DFT results

Compound	Symmetry	Case	experiment	Theory	Remark	Result
PdSeS	Pca21	-	-	PBEsol	-	energy of formation -0.30 eV per atom
MgMn2Te3	P-3m1	-	-	PBE	-	computed gap between filled and empty levels 0.128 eV; computed widest gap near the Fermi level 0.287 eV
PtCd$_2$	Fm-3m	-	-	r²SCAN	doubtful	density of states within about 0.4 eV of the Fermi level 0.295 states/eV per atom
ordered Cs$_{0.5}$Li$_{0.5}$Cl	P4/nmm	-	-	PBEsol	-	energy of formation -1.95 eV per atom
ordered YGa$_{0.5}$Al$_{0.5}$N$_2$	Cm	-	-	HSE06@PBE	-	computed band gap 2.41 eV
Ga6TeSe5	-	sheet	-	HSE06+D3(BJ)	doubtful	ionization potential 5.95 eV
PdNiGe$_2$	P2$_1$/m	-	-	PBE	-	lattice constant a 5.609 Å; lattice constant b 3.552 Å; lattice constant c 6.103 Å; density 8.477 g/cm³; mean distance to the nearest neighbour 2.421 Å; β of the conventional cell 90.27 °
In2SeS	P3m1	sheet, 1 layer	-	HSE06@PBE	doubtful	electron affinity 4.34 eV
Ni	-	(0001) film, about 12 Å thick, with Co for the outermost Ni	-	LDA	-	net moment 0.97 μB per atom
A-type Sc$_2$O$_3$	-	(0001)-oriented surface, 5.5 Å film	-	HSE06	-	ionization potential 8.16 eV
In$_3$PAs$_2$	P3m1	(11-20)-oriented surface, 8.5 Å film	bulk In3PAs2 (alloy, F-43m): band gap = 0.7 eV (0 K, transmission edge and photoluminescence)	HSEsol	-	computed band gap 1.64 eV
beta-Si$_3$N$_4$	P6$_3$/m	neutral nitrogen-site vacancy (V$_{\mathrm{N}}$) (site 1 of 2), 28-atom cell	-	PBEsol	-	mean outward shift of the defect site's first shell of neighbours -0.093 Å; largest shift of a host atom 0.095 Å
TaRu$_3$	Pm-3m	(111)-oriented surface, 6.7 Å film	-	r²SCAN	-	surface energy 2.54 J/m²
TaV	Cmmm	(100)-oriented surface, 4.8 Å film	-	PBEsol	doubtful: it includes the strain energy of another functional's geometry	surface energy 2.60 J/m²
ThAgPO	P4/nmm	(100)-oriented surface, 5.9 Å film	-	r²SCAN	-	work function 3.43 eV
beta-TaNO	P2$_1$/c	(001)-oriented surface, 10.3 Å film	-	PBE	-	electron affinity 5.06 eV